K6Sn3As5 (Pmmn): calculated and measured properties

Volume: calculated: r2SCAN+rVV10 30.58 Å³/atom | experiment: 31.00 Å³/atom (diffraction)